SnSi2O6 (space group C2, monoclinic) | r2SCAN+D3(BJ)-ATM | atomic volume 13.7 Å³ per atom
SnPb2STe2 (space group P3m1, trigonal), +0.8% biaxial strain in the (0001) plane | HSE06 | atomic volume 31.3 Å³ per atom
AlPdTi (space group P6_3/mmc, hexagonal) | r2SCAN | atomic volume 15.2 Å³ per atom
Co3YB2 (space group P6/mmm, hexagonal), at 20 GPa | PET-OMat-S (machine-learned potential) | atomic volume 10.0 Å³ per atom; vs measured: Co3YB2 (P6/mmm) at ambient pressure: volume 11.11 Å³/atom (diffraction)